First-principles data

1. Cs₂PdBi₂ (space group C2/c, No. 15), point defect K_Cs (18-fold site), 1 in every 12 substituted: r²SCAN a-axis lattice constant 7.666 Å, lattice parameter b 15.48 Å, unit cell dimension c 6.980 Å, mean distance between the dopant and its 18 nearest neighbours 4.409 Å, ΔV_atom/V_atom -0.847 %
2. KLaTa₂O₆ (space group Fm-3m, No. 225), point defect F_O, 8.33% F doping: r²SCAN a-axis lattice constant 8.099 Å, mean distance between the dopant and its 2 nearest neighbours 2.152 Å, ΔV_atom/V_atom 1.819 %
3. RuNi₇ (space group Fm-3m, No. 225), point defect Co_Ru, 1 in every 4 substituted: r²SCAN a-axis lattice constant 7.054 Å, mean distance between the dopant and its 12 nearest neighbours 2.466 Å, ΔV_atom/V_atom -1.271 %
4. Al₃BP₂As₂ (space group R3m, No. 160): r²SCAN a-axis lattice constant 3.793 Å, unit cell dimension c 37.57 Å
5. SrMg5In2 (space group Immm), Ge substituting for In, 1 in 6: r²SCAN a-axis lattice constant 4.517 Å, lattice parameter b 8.472 Å, unit cell dimension c 10.91 Å, mean distance between the dopant and its 7 nearest neighbours 2.854 Å, ΔV_atom/V_atom -2.230 %
6. Rb2ZrBr6 (space group Fm-3m): HSE06 a-axis lattice constant 10.91 Å, ρ_calc 3.794 g/cm³, mean nearest-neighbour (NN) spacing 2.900 Å, shortest interatomic contact 2.626 Å
7. Co₈Au (space group I4/mmm, No. 139): PBEsol a-axis lattice constant 7.536 Å, unit cell dimension c 3.544 Å, ρ_calc 11.03 g/cm³, mean nearest-neighbour (NN) spacing 2.390 Å, shortest interatomic contact 2.358 Å
8. ordered CuS₀.₅Te₀.₅ (space group I-42d, No. 122): PBEsol a-axis lattice constant 5.442 Å, unit cell dimension c 10.91 Å, ρ_calc 5.896 g/cm³, mean nearest-neighbour (NN) spacing 2.290 Å, mean Cu–neighbor distance (2 nearest neighbors) 2.210 Å
9. Zr₄In₂N (space group I4₁/amd, No. 141), point defect Mo_Zr (14-fold site), 1 in every 16 substituted: r²SCAN a-axis lattice constant 4.369 Å, unit cell dimension c 28.33 Å, mean distance between the dopant and its 2 nearest neighbours 2.127 Å, ΔV_atom/V_atom -1.270 %
10. In₂Al₂N₃Sb (space group Pm, No. 6): r²SCAN a-axis lattice constant 6.376 Å, lattice parameter b 3.506 Å, unit cell dimension c 11.90 Å
11. Ca₂Pt₃CuAs₄ (space group C222, No. 21): r²SCAN a-axis lattice constant 6.068 Å, lattice parameter b 6.092 Å, unit cell dimension c 10.24 Å
12. rutile vanadium(IV) oxide (space group P4₂/mnm, No. 136), point defect Br_O, 1 in every 16 substituted: r²SCAN (remark: doubtful: the cells may differ in a second way, such as a distortion that only some of them made, so their differences needn't come from the stated change) a-axis lattice constant 4.801 Å, unit cell dimension c 2.882 Å, mean distance between the dopant and its 3 nearest neighbours 2.496 Å, ΔV_atom/V_atom 12.61 %
13. Nb₃Ir (space group Pm-3n, No. 223), point defect Rh_Nb, 1 in every 24 substituted: r²SCAN a-axis lattice constant 5.135 Å, mean distance between the dopant and its 14 nearest neighbours 2.972 Å, ΔV_atom/V_atom -0.899 %
14. CsCu₄Se₃ (space group P4/mmm, No. 123): r²SCAN a-axis lattice constant 4.073 Å, unit cell dimension c 10.19 Å [measured: a = 4.09, c = 10.07 Å]
15. InAl₅P₆ (space group C222, No. 21): r²SCAN a-axis lattice constant 5.543 Å, lattice parameter b 16.60 Å, unit cell dimension c 5.543 Å
16. brownmillerite-type C2A, point defect Ag_Al (4-fold site), 1 in every 8 substituted: r²SCAN a-axis lattice constant 14.86 Å, lattice parameter b 5.335 Å, unit cell dimension c 5.221 Å, mean distance between the dopant and its 4 nearest neighbours 2.081 Å, ΔV_atom/V_atom 1.908 %